Crystal  Symmetry  Functional  Result  experimental value
BaSb2Xe5F22  No. 69  an optimally tuned hybrid (PBE-based)  tuned short-range exact-exchange mixing parameter 61.8 %; spread Ω of the Wannier function used in the optimal tuning 3.23 Å²  -
α-Ga2O3  -  r2SCAN  rigidity modulus 104 GPa; elastic modulus 271 GPa  Ga2O3 (C2/m): shear modulus = 79.9 GPa (single crystal, resonant ultrasound spectroscopy); Ga2O3 (R-3c): Young's modulus = 283.4 GPa (film, (0001) face, nanoindentation)